Calculations on hexagonal Hf2Ba2P3Cl3 (P-6m2, hexagonal) with GGA-PBEsol yield an E_f of -1.41 eV/atom.

With r2SCAN+rVV10, we obtain for LaLuAl2O6 (I-42m) (remark: doubtful: it includes the strain energy of another functional's geometry) an E_f of -3.63 eV/atom.

Calculations on orthorhombic AlGaInP3 (Imm2, orthorhombic) with GGA-PBEsol yield an E_f of -0.38 eV/atom.

When HfTiO4 (orthorhombic alpha-PbO2 type, disordered, Pbcn) is measured, the formation enthalpy is -2034 kJ/mol (powder, 298 K, oxide-melt solution calorimetry with tabulated oxide enthalpies). With PW91, we obtain for tetragonal ordered Hf0.5Ti0.5O2 (P-4m2, tetragonal) (remark: doubtful: it includes the strain energy of another functional's geometry) an E_f of -3.28 eV/atom.

Calculations on trigonal TiSiC2 (P3m1, trigonal) (ordered, space group P3m1, 38% unlike pairs) with rev-vdW-DF2 (remark: doubtful: it includes the strain energy of another functional's geometry) yield an E_f of -0.16 eV/atom.

As measured, ScS (Fm-3m) has a formation enthalpy of -413 kJ/mol, or -2.14 eV/atom (NaCl type, 298 K). With GGA-PBE, we obtain for rock salt scandium monosulfide an E_f of -1.87 eV/atom.

With GGA-PBEsol, we obtain for tetragonal Sn2LaNaO6 (P4/mmm, tetragonal) an E_f of -2.21 eV/atom.

Calculations on tetragonal lead scandium niobate (P4/mmm, tetragonal) with AM05 (remark: doubtful: it includes the strain energy of another functional's geometry) yield an E_f of -2.34 eV/atom.

Experiment gives BN (F-43m) a formation enthalpy of -266.8 kJ/mol (cubic (c-BN), 298 K, fluorine combustion calorimetry). With rev-vdW-DF2, we obtain for BN (F-43m) an E_f of -1.36 eV/atom.

With SevenNet-l3i5 (machine-learned potential), we obtain for tetragonal Nb2LaKO6 (P4/mmm, tetragonal) an E_f of -2.67 eV/atom.

Calculations on hexagonal PbAg2 (P6/mmm, hexagonal) with PBE+D3(BJ) yield an E_f of 0.15 eV/atom.

Calculations on tetragonal niobium diselenide (I41/amd, tetragonal) with GGA-PBE yield an E_f of -0.63 eV/atom.

With AM05, we obtain for cubic IrBiBa2O6 (Fm-3m, cubic) (remark: doubtful: it includes the strain energy of another functional's geometry) an E_f of -1.67 eV/atom.

With r²SCAN, we obtain for rhombohedral Ga2AlLaO6 (R3, rhombohedral) (remark: doubtful: it includes the strain energy of another functional's geometry) an E_f of -2.74 eV/atom.

Calculations on LiLuCr2O6 (Pmn21) with PBE+U yield an E_f of -2.57 eV/atom.

Calculations on monoclinic Pb7SSe3Te3 (Cm, monoclinic) with vdW-DF-cx (remark: doubtful: it includes the strain energy of another functional's geometry) yield an E_f of -0.53 eV/atom.